DFT results

CoFe5Mn2 in Amm2 / PET-OMat-S (machine-learned potential) / cell volume per atom: 11.3 Å3/atom
6H-SeZn, started as P63mc / vdW-DF2 / cell volume per atom: 25.0 Å3/atom; vs experimental value: SeZn (F-43m): volume 22.55 Å³/atom (diffraction)
ordered In0.2Ga0.8P in Imm2, +4.5% uniaxial strain along [100] / SevenNet-0 (machine-learned potential) / cell volume per atom: 22.2 Å3/atom
alpha-BiFeO3 / DFT (PBE) (remark: not the ground state) / cell volume per atom: 12.4 Å3/atom; vs experimental value: volume 12.36 Å³/atom (296 K, diffraction)
EuNd2Pd5Sn5 in C2/m / PBE+U / cell volume per atom: 22.5 Å3/atom
Al2O6ScY in P-3m1 / r2SCAN meta-GGA / cell volume per atom: 11.1 Å3/atom
AlMoV in I4mm / PET-OMat-S (machine-learned potential) / cell volume per atom: 15.0 Å3/atom
cubic perovskite AlO3Y, at 5 GPa / DFT (PBE) / cell volume per atom: 10.0 Å3/atom; vs experimental value: AlO3Y (P63/mmc) at ambient pressure: volume 12.34 Å³/atom (diffraction)
AgCu in P4/mmm, -3% uniaxial strain along [001] / DFT-LDA / cell volume per atom: 13.5 Å3/atom
ordered KTa0.5Nb0.5O3 in Pm, +4.5% uniaxial strain along [001] / PET-OMat-S (machine-learned potential) / cell volume per atom: 13.7 Å3/atom
Cd3SSe2 in Immm / r2SCAN meta-GGA / cell volume per atom: 22.1 Å3/atom
ordered BiSbSe0.5Te2.5 in R3m, -0.75% biaxial strain in the (0001) plane / MACE-MPA-0+D3(BJ) (machine-learned potential) / cell volume per atom: 31.6 Å3/atom
LaY2AlO6 in P3m1 / DFT (PBE) / cell volume per atom: 13.3 Å3/atom
Hf5NiSn3 in P63/mcm / DFT (PBE) / cell volume per atom: 20.5 Å3/atom
zinc-blende InP in F-43m / DFT (PBE) / cell volume per atom: 26.4 Å3/atom; vs experimental value: volume 25.41 Å³/atom (diffraction)
BiScAl2O6 in I-42m, at 8 GPa / r2SCAN+rVV10 / cell volume per atom: 9.6 Å3/atom
AlCuPt in F-43m / PET-OMat-S (machine-learned potential) / cell volume per atom: 15.9 Å3/atom
As3CsO6Zn in R3 / DFT (PBEsol) / cell volume per atom: 18.2 Å3/atom
Co2OS in R-3m, spins ferromagnetic / DFT (PBEsol) / cell volume per atom: 10.1 Å3/atom
CHf4NSn2 in P-3m1 / PET-OMat-S (machine-learned potential) / cell volume per atom: 17.2 Å3/atom
MnSe in P63/mmc, at 4 GPa / revPBE (remark: not the ground state) / cell volume per atom: 18.7 Å3/atom; vs experimental value: MnSe (P63mc) at ambient pressure: volume 24.70 Å³/atom (diffraction)
PtSi2Ti in Pm, +1% uniaxial strain along [100] / DFT (PBEsol) / cell volume per atom: 15.2 Å3/atom
FeNiScSi3 in I4/mmm / DFT (PBE) / cell volume per atom: 14.4 Å3/atom
FeNi3 in R-3m, -1% biaxial strain in the (0001) plane / SevenNet-0 (machine-learned potential) / cell volume per atom: 10.8 Å3/atom; vs experimental value: unstrained FeNi3 (Pm-3m): volume 11.14 Å³/atom (diffraction)
MgO3Ti in C2/m, +3% biaxial strain in the (001) plane / DFT (PBEsol) / cell volume per atom: 10.8 Å3/atom; vs experimental value: unstrained MgO3Ti (R-3): volume 10.25 Å³/atom (diffraction)
ordered In0.5Ga0.5P0.25As0.75 in Pm / PET-OMat-S (machine-learned potential) / cell volume per atom: 25.8 Å3/atom
CuGdO4Sr in I4mm / MACE-MPA-0 (machine-learned potential) / cell volume per atom: 12.8 Å3/atom
S in P3121 / DFT (PBE) (remark: doubtful) / cell volume per atom: 34.4 Å3/atom; vs experimental value: S (Fddd): volume 25.52 Å³/atom (diffraction)
LuNi2Si2 in I4/mmm / DFT (PBEsol) / cell volume per atom: 14.1 Å3/atom
CuAu-ordered InGaP2 in P-4m2 / DFT (PBE) / cell volume per atom: 23.5 Å3/atom
Al3InAs4 in P-43m / r2SCAN+D4 / cell volume per atom: 23.9 Å3/atom
hexagonal GeSb4Te7 in P-3m1, -1% biaxial strain in the (0001) plane / rVV10 / cell volume per atom: 32.8 Å3/atom